Simulation summary

According to PET-OMAD-S+D3(BJ) (machine-learned potential), AsScSeTe$_2$ (R3m, rhombohedral) has a formation energy of -0.7 eV per atom.

According to PET-OMAD-S+D3(BJ) (machine-learned potential), InGaTe$_2$ (P-6m2, hexagonal) has a formation energy of -0.2 eV per atom.

According to DFT-PBE, HfSiC$_2$ (P3m1, trigonal) (P3m1 order with 38% unlike pairs) (remark: doubtful: it includes the strain energy of another functional's geometry) has a formation energy of -0.1 eV per atom.

According to PET-OMat-S (machine-learned potential), PbSi$_3$Ge$_4$ (P3m1, trigonal) has a formation energy of 0.2 eV per atom.

At the DFT (LDA) level, Ta$_6$AlSi (Pm-3, cubic) (remark: doubtful: it includes the strain energy of another functional's geometry) shows a formation energy of -0.2 eV per atom.

According to PET-MAD-S 1.6 (machine-learned potential), AgIn$_5$S$_8$ (F-43m, cubic) has a formation energy of -0.7 eV per atom.

At the SevenNet-0 (machine-learned potential) level, Cs$_2$AuGaCl$_6$ (Fm-3m, cubic) shows a formation energy of -1.3 eV per atom.

According to BLYP, MgAg2SiS4 (I-4) has a formation energy of -0.8 eV per atom.

At the SevenNet-0 (machine-learned potential) level, Sr$_5$Zr$_3$Si$_8$ (C2, monoclinic) shows a formation energy of -0.5 eV per atom.

At the DFT-PBE level, TaNb$_3$P$_4$ (P1, triclinic) (P1 order with 50% unlike pairs) shows a formation energy of -1.0 eV per atom.

According to SevenNet-l3i5+D3(BJ) (machine-learned potential), InGa$_3$O$_6$ (Cm, monoclinic) has a formation energy of -1.8 eV per atom.

According to PET-OMat-S (machine-learned potential), MoFeIn (I4mm) has a formation energy of 0.2 eV per atom.

According to PET-OMat-S (machine-learned potential), Mg3HgSeTe3 (R3m) has a formation energy of -0.7 eV per atom.

In experiments on HfTiO4 (orthorhombic alpha-PbO2 type, disordered, Pbcn), the formation enthalpy is -2034 kJ/mol, or -3.513 eV/atom (powder, 298 K, oxide-melt solution calorimetry with tabulated oxide enthalpies). At the DFT-PBEsol level, HfTiO$_4$ (R-3m, rhombohedral) shows a formation energy of -3.2 eV per atom.

At the DFT-PBEsol level, TiNb (R-3m, rhombohedral) (remark: doubtful: it includes the strain energy of another functional's geometry) shows a formation energy of 0.2 eV per atom.

At the PET-OMat-S (machine-learned potential) level, Zr$_2$RuPtNi$_2$Si$_4$ (C222, orthorhombic) shows a formation energy of -0.8 eV per atom.